Calculated properties

Task: estimate the PET-OMat-S (machine-learned potential) result for Fe4Ni in I4/m (remark: without LO-TO splitting).
Answer: highest Γ-point phonon frequency 286 cm^-1

In the lab, CuGaSe2 (I-42d) shows an electron affinity of 4 eV.
Q: What does HSE06+D3(BJ) give for the (110) surface of chalcopyrite CuGaSe2 in I-42d (4.0 Å film)?
A: The CBM depth below vacuum is 3.47 eV.

Task: estimate the GGA-PBE result for the SnSb(100) surface in I-4m2 (slab thickness = 12.1 Å).
Answer: surface energy per unit area 0.28 J/m^2

Experimentally, GaAlO3 (alloy, R-3c) has a band gap of 6.45 eV (film, XPS energy-loss onset).
Q: What does PBE0@PBE give for monoclinic GaAlO3?
A: The calculated band gap Eg is 6.04 eV.

Task: estimate the PET-OMat-S (machine-learned potential) result for the PdNi2(100) surface in Immm (slab thickness = 4.0 Å).
Answer: surface energy per unit area 1.93 J/m^2

Q: What does GGA-PBE give for substitutional As on the S site in KYS2 in R-3m (As doping level: 25%) (remark: doubtful)?
A: The total spin moment ms of the cell is 0.306 μB and the maximum local spin moment is 0.119 μB.

Task: estimate the r²SCAN result for CoNi3Si4 in R3 (remark: doubtful: the average over energy may be far from the value at the Fermi level itself, and can even change the other way).
Answer: mean density of states in a window of roughly ±0.4 eV centred on EF 0.277 states/eV per atom

Q: What does GGA-PBE give for neutral Ti on the Ta site (site 1 of 2) in Ta3TiC4 in Pmmm (32 atoms per supercell, pure elements as reference)?
A: The formation energy is -0.74 eV.

Q: What does GGA-PBE give for the CoNiCu(010) surface in Imm2 (slab thickness = 5.3 Å)?
A: The work function Φ is 4.47 eV.

Q: What does GGA-PBE give for a neutral Mo vacancy (next to 6 Se) in WMoS2Se2 in P3m1 (supercell size: 36 atoms)?
A: The total spin moment ms of the cell is 0.045 μB and the maximum local spin moment is 0.004 μB.

Q: What does GGA-PBE give for the Li2CaGeO4(100) surface in I-42m (slab thickness = 7.7 Å)?
A: The CBM depth below vacuum is 3.56 eV.

Task: estimate the r2SCAN+D3(BJ) result for a neutral Cu interstitial in Ga8Se5S3 in P3m1 (supercell size: 48 atoms).
Answer: largest host-atom relaxation distance 0.235 Å

Q: What does optB88-vdW give for a neutral Hf vacancy in HfAl3 in C2/m (32-atom host supercell, Al-rich regime) (remark: doubtful: it includes the strain energy of another functional's geometry)?
A: The formation energy is 0.19 eV.

Q: What does SevenNet-0 (machine-learned potential) give for the RuNiAl2(110) surface in P4/mmm (slab thickness = 4.2 Å)?
A: The surface energy per unit area is 1.73 J/m^2.

Task: estimate the PET-OMat-S (machine-learned potential) result for the CoPt(11-20) surface in R-3m (slab thickness = 9.3 Å).
Answer: surface energy per unit area 2.16 J/m^2

Task: estimate the DFT-LDA result for CdZnMo2O8 in P2.
Answer: volume 11.2 Å^3/atom

Task: estimate the GGA-PBEsol result for the orthorhombic MnP(001) surface in Pnma (slab thickness = 5.9 Å) (remark: doubtful: it includes the strain energy of another functional's geometry).
Answer: surface energy per unit area 2.39 J/m^2

Q: What does GGA-PBEsol give for the Mg5S4Se(11-20) surface in R3m (slab thickness = 8.1 Å)?
A: The average nearest-neighbor distance is 2.400 Å, the film thickness (nucleus to nucleus) is 6.733 Å and the minimum distance between any two atoms is 2.362 Å.

Experimentally, the (100) surface of Ga2O3 (C2/m) has an electron affinity of 4 eV (single crystal, (100) face, photoemission spectroscopy).
Task: estimate the HSE06@PBE result for the beta-Ga2O3(100) surface in C2/m (slab thickness = 17.9 Å).
Answer: CBM depth below vacuum 4.38 eV

Q: What does GGA-PBE give for a freestanding sheet of MoTe2?
A: The CBM depth below vacuum is 3.81 eV.

Experimentally, bulk CrTe (B8_1 (NiAs type), P63/mmc) has a band gap of 0 eV (metallic, no gap).
Task: estimate the BLYP result for the CrTe(001) surface in Fm-3m (slab thickness = 14.3 Å).
Answer: calculated band gap Eg 0.00 eV

Task: estimate the GGA-PBEsol result for the B27 TiSi(100) surface (slab thickness = 9.7 Å).
Answer: work function Φ 3.01 eV

Task: estimate the HSE result for a freestanding sheet of SnGe3Se4 in P21/m (number of layers: 1).
Answer: calculated direct band gap 1.712 eV

Task: estimate the MACE-MPA-0 (machine-learned potential) result for the BeCo(110) surface in Pm-3m (slab thickness = 10.9 Å).
Answer: surface energy per unit area 2.70 J/m^2